Ag4FCl3 [P4/mmm] | SevenNet-0 (machine-learned potential) | shear modulus (Hill average) 4.13 GPa | Young's modulus (Hill average) 11.91 GPa | elastic constant C11 56.56 GPa | elastic constant C12 44.02 GPa | elastic constant C13 29.87 GPa | elastic constant C33 29.31 GPa
SiGe [Pmma], -1.6% uniaxial strain along [001] | DFT (PBE) (remark: without LO-TO splitting) | top optical phonon 470 cm-1; vs measured: Si0.5Ge0.5 (diamond-type random alloy, Fd-3m): highest zone-centre phonon 490 cm⁻¹ (film, 300 K, Raman scattering)
Pb2MgS2Se [P3m1] | HSEsol | computed smallest direct gap 2.114 eV
ordered In0.75Al0.25As [Pm] | DFT (PBE) | density 4.977 g/cm³ | mean distance to the nearest neighbour 2.581 Å
Zn2Nb [Fd-3m] | DFT (PBE) | shear modulus (Hill average) 85.86 GPa | Young's modulus (Hill average) 214.4 GPa | elastic constant C11 264.8 GPa | elastic constant C12 81.04 GPa | elastic constant C44 82.06 GPa | Poisson's ratio (Hill average) 0.249
ordered GeSe0.5S0.5 [Pmc21], -1.2% biaxial strain in the (001) plane | r2SCAN meta-GGA | computed band gap 0.77 eV; vs measured: unstrained GeSe0.5S0.5 (alloy, Pnma): band gap 1.38 eV (polarised absorption and photoreflectance)
ordered Sc0.25In0.5Al0.25N [C2] | DFT (PBEsol) | computed band gap 1.47 eV
ordered SnS1.5Se0.5 [Imm2] | r2SCAN meta-GGA (remark: doubtful: it includes the strain energy of another functional's geometry) | energy of formation -0.47 eV/atom